DFT results

Compound & Space group & Case & measured & Functional & Result \\
\hline
silicon(IV) oxide & Ibam & Se_O (site 1 of 2), 1 in every 36 substituted & undoped SiO2 (quartz, P3121): band gap = 9.0 eV (approximate) & BEEF-vdW & calculated widest gap near the Fermi level 4.330 eV; calculated gap between filled and empty levels 4.330 eV \\
TlScCs₂I₆ & R3̄ & - & - & revPBE0 & calculated widest gap near the Fermi level 4.196 eV; calculated gap between filled and empty levels 4.196 eV \\
chalcopyrite cadmium germanium diarsenide & - & Cu_Cd, Cu doping level: 25% & undoped CdGeAs2 (I-42d): band gap = 0.53 eV & hybrid DFT (HSE06) & calculated widest gap near the Fermi level 0.500 eV; calculated gap between filled and empty levels 0.000 eV \\
Cu2ZnSiSTe3 & Cm & As substituting for Te (site 1 of 2), 1 in 12 & - & DFT (LDA) & calculated widest gap near the Fermi level 0.298 eV; calculated gap between filled and empty levels 0.000 eV \\
monoclinic indium orthovanadate & C2/m & Ge_O (site 4 of 5), 1 in every 16 substituted & - & hybrid DFT (HSE06) & calculated widest gap near the Fermi level 2.475 eV; calculated gap between filled and empty levels 2.475 eV; net spin moment of the cell 2 μB \\
LiCl₂ & P1̄ & Cl_Li⁰, supercell size: 24 atoms & - & evGW0@r2SCAN & calculated widest gap near the Fermi level 4.925 eV; calculated gap between filled and empty levels 4.925 eV \\
Mg3CdSn2O8 & Imm2 & neutral O vacancy (next to 1 Cd, 1 Mg and 2 Sn), 28-atom cell & - & PBEsol+D3 & calculated widest gap near the Fermi level 1.292 eV; calculated gap between filled and empty levels 1.292 eV \\
SnSrK₂Cl₆ & R3 & Na_K (site 2 of 2), 1 in every 6 substituted & - & DFT (r2SCAN) & calculated widest gap near the Fermi level 4.165 eV; calculated gap between filled and empty levels 4.165 eV \\